{"compound": "Be₂Zn₂STe₃", "space_group": "Cm", "method": "PBEsol", "hole mass (harmonic mean over directions) [m_e]": 0.265}
{"compound": "RuPd2Ni3Si3", "space_group": "Amm2", "method": "PBEsol", "longest distance from Si to its first shell of neighbours [Å]": 2.608}
{"compound": "Ni₂Cu₃", "space_group": "C2/m", "system": "+2% biaxial strain in the (001) plane, other dimensions held", "method": "PBE", "mean distance to the nearest neighbour [Å]": 2.526, "shortest distance from Cu to its first shell of neighbours [Å]": 2.522, "longest distance from Cu to its first shell of neighbours [Å]": 2.589}
{"compound": "ScAsSe₂Te", "system": "2D sheet", "method": "HSE06", "remark": "doubtful", "ionization potential [eV]": 6.78}
{"compound": "AlSi₂TaO₈", "space_group": "I4̄m2", "system": "on the lattice of ScSi2TaO8", "method": "LDA", "calculated smallest direct gap [eV]": 4.055}
{"compound": "Si₂CGe", "space_group": "Pm", "system": "at 3 GPa", "method": "GFN1-xTB (tight binding)", "density of states within about 0.2 eV of the Fermi level [states/eV per atom]": 0.059}
{"compound": "WMoS₄", "space_group": "P3̄m1", "method": "optB86b-vdW", "energy of formation [eV per atom]": -1.02}
{"compound": "ZrTiSi₂", "space_group": "Cmmm", "method": "r²SCAN", "remark": "doubtful", "mean Fermi velocity [10⁵ m/s]": 4.208}
{"compound": "MgZn₃S₄", "space_group": "Pm", "system": "-1.2% uniaxial strain along [010]", "expt.": "Zn0.75Mg0.25S (alloy, P63mc): band gap = 3.95 eV (film, 300 K, optical transmission)", "method": "HSE06@PBE", "calculated smallest direct gap [eV]": 3.561}
{"compound": "tetragonal CsO₂", "system": "-3.6% biaxial strain in the (001) plane, other dimensions held", "method": "r²SCAN", "density of states within about 0.2 eV of the Fermi level [states/eV per atom]": 2.156, "mean Fermi velocity [10⁵ m/s]": 0.958, "energy relative to the unstrained cell [meV/atom]": 14.49, "mean in-plane stress, positive in tension [GPa]": -2.811}
{"compound": "MgZnO₂", "space_group": "I4₁/amd", "system": "-0.5% uniaxial strain along [100]", "expt.": "Mg0.5Zn0.5O (alloy): band gap = 4.5 eV (film)", "method": "HSE06@PBE", "calculated band gap [eV]": 3.77}
{"compound": "HfSnS₄", "space_group": "P3̄m1", "system": "-1.6% uniaxial strain along [11-20]", "method": "r2SCAN+D3(BJ)", "lattice constant a [Å]": 3.633, "lattice constant c [Å]": 11.85, "density [g/cm³]": 5.266, "mean distance to the nearest neighbour [Å]": 2.539, "shortest distance from S to its first shell of neighbours [Å]": 2.529, "longest distance from S to its first shell of neighbours [Å]": 2.571}
{"compound": "Ga₂AlN₃", "space_group": "P3m1", "system": "+4.5% shear strain between [1-100] and [0001]", "method": "PBE", "hole mass (harmonic mean over directions) [m_e]": 0.461, "energy relative to the unstrained cell [meV/atom]": 6.905, "shear stress [GPa]": 4.363}
{"compound": "Mo₂S₃Se", "system": "2D sheet, +1.2% biaxial strain in its plane", "method": "HSE06@PBE", "calculated smallest direct gap [eV]": 1.918}
{"compound": "SnSiO₄", "space_group": "Cmmm", "system": "-3% biaxial strain in the (001) plane, other dimensions held", "method": "r2SCANh", "calculated band gap [eV]": 4.69}
{"compound": "Sr₂AgAuP₂", "space_group": "P6̄m2", "method": "PBE", "energy of formation [eV per atom]": -0.85}
{"compound": "MgCdZnO3", "space_group": "Cm", "method": "HSE06@PBE", "calculated smallest direct gap [eV]": 2.425}
{"compound": "GeS", "system": "sheet", "method": "LDA", "remark": "without LO-TO splitting", "top optical phonon [cm⁻¹]": 330}
{"compound": "ZrNb5", "space_group": "P2/m", "system": "+1.5% uniaxial strain along [010]", "method": "PBEsol", "calculated band gap [eV]": 0.00}
{"compound": "SnHgSeTe", "space_group": "Pm", "system": "-1.6% biaxial strain in the (100) plane", "method": "rVV10", "volume [Å³ per atom]": 29.0}
{"compound": "K₂PtBr₄", "space_group": "P4/mmm", "system": "+2.4% biaxial strain in the (001) plane", "method": "PBE", "volume [Å³ per atom]": 37.3}
{"compound": "PdNiGe₂", "space_group": "P2₁/c", "system": "+1.5% biaxial strain in the (001) plane", "method": "PBEsol", "density of states within about 0.4 eV of the Fermi level [states/eV per atom]": 0.352}
{"compound": "CdGa₂S₄", "space_group": "Fd3̄m", "system": "+2.4% uniaxial strain along [001], other dimensions held", "expt.": "unstrained CdGa2S4 (I-4): smallest direct gap = 3.44 eV (direct, optical absorption)", "method": "HSE06@PBE", "calculated smallest direct gap [eV]": 2.329}
{"compound": "LaLuAl₂O₆", "space_group": "Imm2", "system": "-1.5% biaxial strain in the (100) plane, other dimensions held", "method": "MACE-MPA-0 (machine-learned potential)", "energy relative to the unstrained cell [meV/atom]": 7.290, "mean in-plane stress, positive in tension [GPa]": -7.524}